Computed values

At the DFT-r2SCAN level, B1 S5 Sc6 (C2/m, No. 12) shows a formation energy from the elements of -1.9 eV per atom.
According to DFT-r2SCAN, Ba1 Nb10 O19 Si1 (P6_3, No. 173) has an average Bader charge of Ba of 1.64 e, an average Bader charge of Nb of 2.01 e, an average Bader charge of Si of 3.33 e and an average Bader charge of O of -1.32 e.
At the DFT-r2SCAN level, Ni7 P2 Sn1 (I4/mmm, No. 139) shows a n(P 3p) per atom summed over filled states of 3.9 and an occupied P 3p band centre relative to EF of -5.81 eV.
According to DFT-r2SCAN, PtIn6Ge2 (P-62m) has an imaginary part of the dielectric constant due to interband transitions at 3 eV of 14 and an imaginary part of the dielectric constant due to interband transitions at 5 eV of 3.9.
According to DFT-r2SCAN, La1 Mg3 Rh1 (P2_1/m, No. 11) has a formation energy from the elements of -0.4 eV per atom.
According to r²SCAN+rVV10, recoil-free γ-ray resonance absorption by neptunium-237 in Np2 Pu1 Rb2 Se6 (C2/m, No. 12) has a chemical isomer shift of neptunium with respect to NpAl2 of 15 mm/s.
At the DFT-r2SCAN level, La3Pd4Zn2 (C2/m) shows a width of the hyperbolic frequency range of 0.00 eV and an average interband ε₂ between 800 and 2500 nm of 38.
At the DFT-HSE06 level, Np1 Sb2 Se6 Tl3 (C2/m, No. 12) shows a calculated lowest direct bandgap of 1.32 eV.
According to DFT-r2SCAN, recoil-free γ-ray resonance absorption by gadolinium-155 in Gd2 Pd3 Pt1 Sn2 (P3m1, No. 156) has a site-averaged isomer shift δIS (rel. to SmPd3 source) of 0.37 mm/s.
At the r²SCAN+rVV10 level, C6H3ClN2O5 (P2_1, No. 4) shows an average volume per atom of 11 Å3/atom. Experimentally, it has a volume of 12.12 Å³/atom (293 K, diffraction).
At the r²SCAN+rVV10 level, Au2 Ge1 Se4 V2 (P2_1/c, No. 14) shows a ⟨V_Bader⟩(Au) of 22.1 Å^3, a ⟨V_Bader⟩(Ge) of 14.9 Å^3, a ⟨V_Bader⟩(V) of 10.0 Å^3 and a ⟨V_Bader⟩(Se) of 24.0 Å^3.
At the DFT-r2SCAN level, Ce1 Cu2 Li2 S4 (C2/m, No. 12) shows a Vzz at the Li nucleus of 0.179 ×10²¹ V/m², an electric field gradient asymmetry η at the lithium nucleus of 0.21, an absolute value of eQV_zz/h at the lithium nucleus of 0.173 MHz, a max. NQR freq. (Li) of 0.087 MHz, a Vzz at the Cu nucleus of 0.54 ×10²¹ V/m² and an electric field gradient asymmetry η at the copper nucleus of 0.28.